First-principles data

According to PBE, AgIn2KSe4 in I-4, no. 82 has a mean electron mass of 0.12 m_e.

According to PBE, Pd5Sr in P6/mmm, no. 191 has an energy of formation of -0.4 eV/atom.

At the optB88-vdW level, the (100) face of CsF4Sc in I-4m2, no. 119 (d_slab = 16.2 Å) shows an electron affinity of 2.7 eV.

According to PBEsol, the point defect Ga_Si in CrB-type calcium monosilicide (25% Ga doping) (remark: doubtful) has a mean distance from the doped site to its 2 nearest neighbours of 2.507 Å.

At the PBE level, barium tritelluride in P-42_1m, no. 113 shows an energy of formation of -0.9 eV/atom.

According to LDA, the (100) surface of ε-Ti2N in P42/mnm (5.0 Å film) has a density of states within about 0.2 eV of the Fermi level of 1.519 states/eV per atom.

According to PBE, NaLi3H4 in Pm-3m has an energy of formation of -0.3 eV/atom.

According to PET-OMat-S (machine-learned potential), the point defect V_Mo^× (site 1 of 2) in MoN2Ta in P3m1, no. 156 (32 atoms per supercell, pure elements as reference) has a defect formation energy of 1.7 eV.

At the LDA level, the (111) face of cubic barium chloride in Fm-3m, no. 225 (d_slab = 4.2 Å) shows a surface energy of 0.3 J/m2.

At the r2SCAN level, the (110) face of Heusler Ag2InLi in Fm-3m, no. 225 (d_slab = 4.7 Å) (remark: doubtful: it includes the strain energy of another functional's geometry) shows a surface energy of 0.8 J/m2.

According to PBE, the point defect P_S^× (site 2 of 3) in P2S6Ti in Fdd2, no. 43 (calculated in a cell of 36 atoms) has a net spin moment of the cell of 1 μB and a largest spin moment on one atom of 0.577 μB.

At the PBE level, TaTiW2 in Cmm2, no. 35 shows a bulk modulus of 212 GPa.

According to LDA, a 2D sheet of ordered HfS0.75Se1.25 has an ionization energy of 5.9 eV.

At the r2SCAN level, the (010) face of M'-lutetium tantalate in P2/c, no. 13 (d_slab = 10.8 Å) shows a calculated band gap of 4.6 eV.

At the PBEsol level, Br2ClSc in Pm, no. 6 shows a bulk modulus of 9 GPa.

In the lab, GaSe (R3m) shows a band gap of 2.3 eV (film, doped, 3 layers, 77 K, Scanning tunnelling spectroscopy). According to HSE06@PBE, a 2D sheet of γ-gallium selenide (thickness 1 layer) has a calculated smallest direct gap of 2.952 eV.

According to PBEsol, the (100) face of Cd2Te3Zn in Imm2, no. 44 (d_slab = 4.5 Å) has an electron affinity of 3.3 eV.

According to r2SCAN, the (0001) face of epsilon-lutetium sulfide (d_slab = 12.0 Å) has a surface energy of 0.4 J/m2.

According to r2SCAN, the point defect P_Si (3-fold site) in CGeSi2 in P3m1, no. 156 (on 1 of 18 sublattice sites) has a density of states within about 0.4 eV of the Fermi level of 0.151 states/eV per atom.

According to r2SCAN, the point defect C_i^× in copper in Fm-3m, no. 225 (calculated in a cell of 27 atoms) has a density of states within about 0.4 eV of the Fermi level of 0.304 states/eV per atom.

At the MACE-MPA-0+D3(BJ) (machine-learned potential) level, a neutral Pb vacancy in ScPb2NbO6 in Amm2 (30-atom cell, from the pure elements) shows a defect formation energy of 3.5 eV.

According to SevenNet-0 (machine-learned potential), ordered Sn0.5Si0.5O2 in C222_1, no. 20 has a shear modulus (Hill average) of 17.30 GPa, a Young's modulus (Hill average) of 30.28 GPa, a highest zone-centre vibration of the computed cell of 1011 cm⁻¹, a Poisson's ratio (Hill average) of -0.125, a longitudinal speed of sound in a polycrystal of 3.082 km/s and a transverse speed of sound in a polycrystal of 2.297 km/s.

According to PBEsol, PtAgCu2 in Pmm2 has an energy of formation of 0.0 eV/atom.

According to r2SCAN+D3(BJ), the point defect Zr_Ti (site 7 of 7) in ordered Hf0.125Ti0.875Si in Pm, no. 6 (on 1 of 14 sublattice sites) (remark: doubtful: it includes the strain energy of another functional's geometry) has a substitution energy of -0.1 eV.